DFT results

Crystal, Space group, System, Method, Remark, Result, experimental value
Cs3KRb2O6, #44, -, DFT-LDA, -, computed smallest direct gap 1.542 eV, -
AlBN2, #156, -, rMS-RPBEl, -, computed smallest direct gap 5.190 eV, -
H8NC3Cl, #14, +1.2% uniaxial deformation along [010], DD-RSH-CAM, -, computed smallest direct gap 9.487 eV, -
AlNbF8, Amm2, -, DD-r2SCANH, -, computed smallest direct gap 9.940 eV, -
ordered Rb0.4Na0.6Br, #12, +1% uniaxial deformation along [001], B1WC, -, computed smallest direct gap 5.119 eV, -
AlB5N6, #156, -, GW (G₀W₀@PBE), -, computed smallest direct gap 6.274 eV, -
Ag2In2STe3, #5, at p = 3 GPa, HSEsol, -, computed smallest direct gap 1.082 eV, -
BiAs2InSe2Te4, #6, (001)-plane biaxial strain: +3%, sX-LDA, -, computed smallest direct gap 0.484 eV, -
Pb2H7NS, Cc, -, r2SCAN+rVV10+SOC, -, computed smallest direct gap 1.705 eV, -
BaAl2HfO6, #123, -, GW (G₀W₀@r2SCAN), -, computed smallest direct gap 4.225 eV, -
Pb4ZnTe5, C2/m, -, HSE06 hybrid DFT, -, computed smallest direct gap 1.120 eV, -
InS (indium(II) sulfide), #139, -, WC, doubtful: the gap is so narrow that the bands may be crossed or inverted, computed smallest direct gap 1.019 eV, "InS (β, orthorhombic): smallest direct gap = 2.58 eV"
C4H12F4O2Se2Sn2, #2, -, HSE06+D3, -, computed smallest direct gap 5.111 eV, -
Sr3ZrTi2O9, #164, -, DD-RSH-CAM, -, computed smallest direct gap 5.022 eV, -
Sr2HfSnO6, P4/mmm, -, SCAN, -, computed smallest direct gap 3.712 eV, -
NaAu3HfTe4, #215, -, HSE06 hybrid DFT, -, computed smallest direct gap 1.658 eV; hole mass (harmonic mean over directions) 0.343 m_e, -
Sr2SiPtO6, I4/m, on the lattice of Sr2TiPtO6, N12-SX, -, computed smallest direct gap 1.706 eV, -
NbVO5, #129, fixed NbPO5 cell, HSE06 hybrid DFT, -, computed smallest direct gap 3.209 eV, -
SrTaNO2, #46, (001)-plane biaxial strain: -4.5%, CAM-B3LYP, -, computed smallest direct gap 4.559 eV, "unstrained SrTaNO2 (alloy, I4/mcm): band gap = 2.2 eV"
Ag4Zn2TiGeTe8, #5, -, MGGAC, -, computed smallest direct gap 1.304 eV, -
Pb4Cd2Te5Se, #12, -, r2SCAN+SOC, doubtful: the gap is so narrow that the bands may be crossed or inverted, computed smallest direct gap 0.454 eV, -
LuAlO3 (lutetium orthoaluminate), #160, fixed BiAlO3 cell, r2SCAN meta-GGA, -, computed smallest direct gap 5.031 eV, -
BaZnO2 (barium zinc oxide), #152, "+2% [0001] uniaxial strain, lateral dimensions fixed", r2SCAN meta-GGA, -, computed smallest direct gap 2.762 eV, -
RbMgBiCl6, #149, at p = 3 GPa, DFT (PBEsol), -, computed smallest direct gap 3.847 eV, -